Simulation summary

BaIr2Ga5 (space group Immm)
functional: r²SCAN
B_0: 45 GPa

monoclinic Br4 Cu1 In1 (space group No. 12)
functional: PBEsol+D3(BJ)
ΔE_f: -0.84 eV atom⁻¹

B19 WIr (space group Pmma)
functional: r²SCAN
transverse sound velocity v_t of the polycrystalline aggregate: 3.074 km s⁻¹
Debye characteristic temperature from elastic data: 413.9 K

trigonal Nb1 Se6 Ta1 Te2 Zr2 (space group No. 156), with the lattice vectors of TaNbPt2Se6Te2
functional: r2SCAN+rVV10
near-Fermi-level density of states (DOS, window half-width ≈ 0.4 eV): 0.396 states/eV per atom

orthorhombic Ge1 O4 W1 (space group No. 52), +1% isotropic strain within the (001) plane
functional: r²SCAN
a: 5.602 Å
lattice parameter b: 11.53 Å
lattice constant c: 4.953 Å
crystallographic density D_x: 6.653 g/cm^3
average distance from each atom to its closest neighbor: 1.867 Å
shortest W–X distance (X in the first shell): 1.807 Å

trigonal Ge1 O5 Sc2 Sn1 (space group No. 156)
functional: B3PW91
computed bandgap: 0.87 eV

tetragonal Ba1 Fe4 Lu1 O7 (space group No. 82)
functional: PBEsol
volume: 13.1 Å³ per atom

monoclinic C5H8O3 (space group No. 15)
functional: HSE06+D3
volume: 8.5 Å³ per atom
experiment: volume = 8.71 Å³/atom (100 K, diffraction)

Ga7AlSe5S3 (space group P3m1), +2.25% shear strain between [1-100] and [11-20]
functional: r2SCAN+D3(BJ)
m_h* (harmonic average over directions): 0.424 m0
strain-induced change in total energy: 1.452 meV per atom
shearing stress (τ): 0.917 GPa

orthorhombic C2 Cl3 N1 (space group No. 36), pressure: 3 GPa
functional: r2SCANh
computed bandgap: 5.43 eV

monoclinic C10H8N2S2 (space group No. 14), pressure: 2 GPa
functional: r2SCAN+D3(BJ)
effective mass of electrons: 1.23 m0

Al4SnGeTe2 (space group I-4), -2.4% uniaxial strain along [110]
functional: HSE06
remark: doubtful
m_h* (harmonic average over directions): 0.220 m0

trigonal Co3 Fe3 Ni4 (space group No. 156)
functional: LDA
near-Fermi-level density of states (DOS, window half-width ≈ 0.2 eV): 1.394 states/eV per atom
spin polarisation of the electronic states near the Fermi level: -23.51 %
largest atomic spin magnetic moment: 1.953 μB

tetragonal As1 Ca1 Cu1 F1 (space group No. 129), with the lattice vectors of SrCuAsF
functional: BLYP
near-Fermi-level density of states (DOS, window half-width ≈ 0.2 eV): 0.442 states/eV per atom

monoclinic In1 N6 Sc4 Y1 (space group No. 10)
functional: r²SCAN
computed direct gap E_g,dir: 0.923 eV

tetragonal Gd1 Li1 Mg2 (space group No. 139)
functional: r²SCAN
B_0: 31 GPa